Ti2CoPd(110) surface (P4/mmm), 5.9 Å thick by EAM (force field) → surface energy σ 1.59 J/m2
chalcopyrite ZnGeP2 by hybrid DFT (HSE06) → mass per unit volume 4.125 g cm⁻³, avg. NN distance rNN 2.344 Å, unit cell dimension a 5.474 Å, cell parameter along the c axis 10.74 Å, average distance from Ge to its 4 nearest neighbors 2.332 Å [observed: density = 4.12 g/cm³ (single crystal), a = 5.465 Å]
Ru2Pt5AgAl7 (Cm), silicon-for-aluminum substitution (site 4 of 7), 1-in-21 replacement by hybrid DFT (HSE06) (remark: doubtful: it relaxed to a cell whose proportions differ from the given one's by over 8%) → average DOS within approximately ±0.4 eV of the Fermi level 0.352 states/eV per atom
SnS2 (R-3m), nanosheet, layer number N = 1 by rVV10 → cleaving energy 0.35 J/m2
α-LiMgN(110) surface (F-43m), 7.0 Å thick by GW (G₀W₀@r2SCAN) → calculated minimum vertical band gap 2.898 eV [observed: bulk LiMgN (alloy, Fm-3m): band gap = 3.3 eV]
Cs4Te3Se3 (P1) by DFT (PBEsol) (remark: doubtful) → mh* (harmonic average over directions) 0.826 m0
Ga6Ge5 (R-3c) by DFT (PBEsol) → calculated energy separation between the highest filled and lowest empty states 0.000 eV
Ra2ScCuO4 (P4/mmm), tin-for-scandium substitution, 1-in-4 replacement by DFT (r2SCAN) → substitution energy 6.51 eV